According to r2SCAN, fluorite thorium dioxide has an elastic constant C11 of 372 GPa, an elastic constant C12 of 114 GPa and an elastic constant C44 of 75.9 GPa. As measured, it has a C11 of 367 GPa (cubic, single crystal, 298 K), a C12 of 111.6 GPa (fluorite, single crystal, 300 K, time-domain Brillouin scattering) and a C44 of 79.7 GPa (fluorite, single crystal).

According to r2SCAN, Ga3RhNb2 (space group P63/mmc, hexagonal) has a mean atoms-in-molecules (AIM) charge on Nb of 0.79 e, a mean atoms-in-molecules (AIM) charge on Rh of -1.21 e and a mean atoms-in-molecules (AIM) charge on Ga of -0.13 e.